Compound & Space group & Case & experimental value & Theory & Remark & Computed direct band gap [eV] \\
\hline
GaInP$_{2}$ & P3m1 & (11$\bar{2}$0) surface, 6.1 Å thin film & bulk Ga0.5In0.5P (alloy, F-43m): band gap 1.98 eV & PBEsol & - & 1.364 \\
TiSn2S6 & C2/m & - & - & AM05 & - & 0.596 \\
Li$_{3}$PS$_{4}$ & I$\bar{4}$2m & (100) surface, 8.3 Å thin film & - & PW91 & - & 2.104 \\
GaS & R-3m & sheet, 3 layers & GaS (3-layer polytype, R-3m): band gap 2.55 eV (film, room-temperature photoluminescence) & HSE06@PBE & - & 2.636 \\
ZrHfO$_{4}$ & P2$_{1}$/m & (010) surface, 3.6 Å thin film & - & PBE0@PBE & - & 6.372 \\
Zn$_{5}$S$_{4}$Se & Imm2 & (100) surface, 3.8 Å thin film & - & r2SCAN & - & 3.265 \\
LaTeF & P4/nmm & (100) surface, 4.3 Å thin film & - & HSE06 & - & 3.115 \\
Zn$_{2}$SSe & P3m1 & (11$\bar{2}$0) surface, 7.9 Å thin film & - & HSE06@PBE & - & 3.308 \\
4H-SiC & P6$_{3}$mc & (10$\bar{1}$0) surface, hydrogen-terminated film, 10.7 Å thick & bulk SiC (cubic, F-43m): smallest direct gap 6.0 eV (300 K) & HSEsol & - & 3.469 \\
SnGeSeTe & Pm & - & - & rev-vdW-DF2 & - & 0.490 \\
GeSi$_{3}$ & Pmn2$_{1}$ & (100) surface, hydrogen-terminated film, 7.8 Å thick & - & HSE06@PBE & - & 1.836 \\
monoclinic InGaO3 & C2/m & (100) surface, 6.5 Å film & bulk InGaO3 (β-Ga2O3 type, C2/m): band gap 3.3 eV (approximate) & HSE06@PBE & doubtful: differences from other cells or methods may come from unequal k-meshes, smearings or other settings & 3.363 \\
ilmenite-type ZnSnO3 & R-3 & (0001) surface, 9.5 Å film & bulk ZnSnO3 (R-3): band gap 3.7 eV (powder, optical absorption) & HSE06@PBE & - & 3.585 \\
Al$_{2}$GaInP$_{4}$ & R3m & (11$\bar{2}$0) surface, 3.9 Å thin film & - & HSE06+D3(BJ) & - & 2.913 \\
ZnSiN2 & P3m1 & (11-20) surface, 4.6 Å film & - & r2SCAN & - & 1.438 \\
NaCl-type SrTe & - & - & smallest direct gap 3.6 eV (optical spectroscopy) & HSE06+D3(BJ) & - & 3.333 \\
zinc-blende SiGe & F-43m & (110) surface, 17.8 Å film, hydrogen-capped & - & LDA & - & 0.707 \\
BP & P$\bar{6}$m2 & atomically thin sheet, 3-layer stack & BP (F-43m): smallest direct gap 4.25 eV (film, photo- and electroreflectance) & HSE06@PBE & - & 1.231 \\
CsI & Fm$\bar{3}$m & - & CsI (Pm-3m): band gap 6.2 eV & PBE & - & 4.041 \\
β-Ga$_{2}$O$_{3}$ & - & (100) surface, 6.1 Å thin film & bulk Ga2O3 (β, C2/m): smallest direct gap 4.9 eV (ARPES) & HSE06@PBE & - & 3.691 \\
Al$_{2}$AsSb & R3m & (11$\bar{2}$0) surface, 8.5 Å thin film & - & PBEsol+D3(BJ) & - & 1.280 \\
RbCsClI & R3m & (11$\bar{2}$0) surface, 5.1 Å thin film & - & LAK & - & 4.260 \\
LuF$_{3}$ & P$\bar{3}$m1 & (10$\bar{1}$0) surface, 16.5 Å thin film & - & HSE06@PBE & - & 9.890 \\
α-SnO & P4/nmm & - & smallest direct gap 2.5 eV & PBE+D3(BJ) & doubtful: the gap is so narrow that the bands may be crossed or inverted & 1.871 \\